AgZnAlS3 (Cm), in the unit cell of AgZnGaS3 by evGW0@r²SCAN -> computed E_g^dir 2.844 eV
ZnAl2Se4 (zinc aluminum selenide) (P-42m) by EV93 -> computed E_g^dir 2.676 eV [observed: ZnAl2Se4 (I-4): band gap 3.52 eV (13 K, optical energy gap)]
MgCd3Zn2Se6 (P3m1), +2.4% biaxial strain in the (11-20) plane, other dimensions held by hybrid DFT (HSE06) -> computed E_g^dir 1.606 eV, E(ε) − E(0) 11.10 meV per atom, average in-plane stress (σ_xx + σ_yy)/2 (tensile > 0) 2.652 GPa
ordered Mg0.5Hg0.5F2 (P4/mmm) by DFT (LDA) -> computed E_g^dir 2.052 eV
InGaB2N4 (Amm2), +3.6% strain along the [010] axis, no transverse cell relaxation by DFT-PBEsol -> computed E_g^dir 1.579 eV
K2LiScI2Br4 (I4/m), +0.75% isotropic strain within the (110) plane by DFT (LDA) -> computed E_g^dir 2.732 eV
Mg2ZrO4 (Pbam) by DFT (r2SCAN) -> computed E_g^dir 4.386 eV
BaSb2Al2O7 (R32), uniaxial [11-20] strain of +2.4% by AM05 -> computed E_g^dir 3.568 eV
Zn2ScGa3O8 (R-3m), in the unit cell of Zn2AlGa3O8 by evGW0@r²SCAN -> computed E_g^dir 5.446 eV
chalcostibite copper antimony disulphide, +1% strain along the [001] axis, no transverse cell relaxation by hybrid DFT (HSE06) -> computed E_g^dir 1.586 eV [observed: unstrained CuSbS2 (Pnma): smallest direct gap 1.6 eV (300 K, optical absorption)]
SnZnSeTe (P63mc) by SCAN -> computed E_g^dir 0.855 eV
Hf2TiS6 (P-3m1), +2% biaxial strain in the (0001) plane by TASK -> computed E_g^dir 0.989 eV
InGa3P3As (R3m), -1.5% biaxial strain in the (0001) plane, other dimensions held by GW (G0W0@HSE06) -> computed E_g^dir 1.548 eV
I2Br (C2), uniaxial [010] strain of +2% by vdW-DF-C09 -> computed E_g^dir 1.159 eV
Si2C3 (I-4m2) by hybrid DFT (HSE06) -> computed E_g^dir 2.531 eV
Ga4BP5 (I-4m2) by hybrid DFT (HSE06) -> computed E_g^dir 1.408 eV
ZrTeS4 (P2/m) by rVV10 -> computed E_g^dir 1.065 eV
TiSnO4 (I-4m2), +3% isotropic strain within the (001) plane by M08-HX -> computed E_g^dir 7.554 eV
SrZn2As2 (P-3m1), in the unit cell of SrZn2P2 by HSE06@PBE -> computed E_g^dir 1.480 eV
ordered AlP0.4As0.6 (I-4m2), (110) biaxial strain, ε_∥ = +2%, ε_⊥ = 0 by hybrid DFT (HSE06) -> computed E_g^dir 2.250 eV
Pb3SnSe4 (Cmmm) by hybrid DFT (HSE06) -> computed E_g^dir 0.322 eV
Al3P2Sb (Imm2) by DFT (r2SCAN) -> computed E_g^dir 0.978 eV
BaZrAsPO8 (Cm), -0.8% isotropic strain within the (001) plane by mBJ -> computed E_g^dir 5.301 eV
TaGaSeCl4 (C2), uniaxial [100] strain of -1% by hybrid DFT (HSE06) -> computed E_g^dir 2.667 eV
zincblende gallium mononitride (F-43m) by PBEsol+D3(BJ) -> computed E_g^dir 1.810 eV [observed: band gap 3.3 eV (zincblende, 0 K, direct)]
Ag2InBS4 (I-4), in the unit cell of Ag2GaBS4 by hybrid DFT (HSE06) -> computed E_g^dir 2.652 eV
Ti2Ni2GeSi (R3m) by HSE12s -> computed E_g^dir 1.346 eV
Rb2Li2GeO4 (C2/m) by SCAN -> computed E_g^dir 3.526 eV
Ga2Te5 (digallium pentatelluride) (I4/m), uniaxial [001] strain of -2.4% by DD-r²SCANH+SOC -> computed E_g^dir 1.664 eV [observed: Ga2Te5 (I4/m): smallest direct gap 1.36 eV (film, optical absorption corrected for scattering)]
SnHgS2 (C2) by hybrid DFT (HSE06) -> computed E_g^dir 1.226 eV, direction-averaged hole mass m_h (harmonic mean) 0.383 m₀
BaV2As2O11 (R-3m), on the lattice of BaTa2As2O11 by DD-PBE0 -> computed E_g^dir 1.660 eV
ordered Sc0.5Al0.5N (P3m1), uniaxial [11-20] strain of -1.5% by DFT-PBEsol -> computed E_g^dir 3.140 eV